With PET-MAD-S 1.6 (machine-learned potential), we obtain for Y₂Ru₃Cu [R-3m] ((0001) plane strained biaxially by +3.6%, remaining dimensions unchanged) a strain energy per atom of 42.21 meV per atom and an average in-plane stress (σ_xx + σ_yy)/2 (tensile > 0) of 10.05 GPa.

Calculations on Al₆TeO₁₂ [R-3] with SOGGA11 yield a calculated minimum direct energy gap of 4.310 eV.

Calculations on Rh₄Fe [R-3m] (P = 8 GPa) with LDA yield a total magnetic moment per atom of 0.48 μ_B/atom.

Calculations on LaMnNP [P4/nmm] (ferromagnetic) with r²SCAN (remark: doubtful) yield a formation energy per atom of -1.27 eV atom⁻¹.

With SOGGA, we obtain for IrRh₃ [Pm-3m] a formation energy per atom of -0.01 eV atom⁻¹.

With PBEsol, we obtain for orthorhombic NdGaO₃ ((001) biaxial strain, ε = +1%) a volume per atom of 11.5 Å³ per atom. Experiment gives unstrained NdGaO3 (Pnma) a volume of 11.44 Å³/atom (diffraction).

Calculations on Ba2Ca4TiO8 [I4/mmm] with PBEsol yield a median optical transition energy of 7.718 eV.

With HSE06, we obtain for NiCuH₆ [R-3] an electronic DOS in a window of about ±0.2 eV centered on the Fermi energy of 0.112 states/eV per atom.

Calculations on Hf₆PbAs₂ [P3] with PBEsol yield an electronic DOS in a window of about ±0.4 eV centered on the Fermi energy of 0.533 states/eV per atom.

With PBEsol, we obtain for AlB2-type ZrB2 [P6/mmm] (+1% uniaxial strain along [0001]) a volume per atom of 10.1 Å³ per atom. Measurements on unstrained ZrB2 (P6/mmm) find a volume of 10.18 Å³/atom (diffraction).

With PET-OMat-S (machine-learned potential), we obtain for Cd₂Pt₆Si [C2/m] a bulk modulus B of 159 GPa.

With LDA, we obtain for roquesite (CuInS₂) (P = 6 GPa) a calculated band gap of 0.23 eV. When CuInS2 (chalcopyrite, I-42d) at ambient pressure is measured, the band gap is 1.5 eV.

Calculations on CdHgS₂ [R3m] with rev-vdW-DF2 (remark: doubtful: the gap is so narrow that the bands may be crossed or inverted) yield a calculated band gap of 0.04 eV.

Calculations on HfFe2Pd9 [P4/mmm] (+2% biaxial strain in the (110) plane, other dimensions held) with PBEsol+DMFT yield a largest persistent d-electron local moment in the paramagnet of 3.053 Bohr magnetons and a max. instantaneous d moment of 3.151 Bohr magnetons.

With rev-vdW-DF2, we obtain for PtTiMoS₆ [P3m1] a formation energy per atom of -0.87 eV atom⁻¹.

With r2SCANh, we obtain for SrCuCl₄ [I4/mcm] a total magnetic moment per atom of 0.17 μ_B/atom.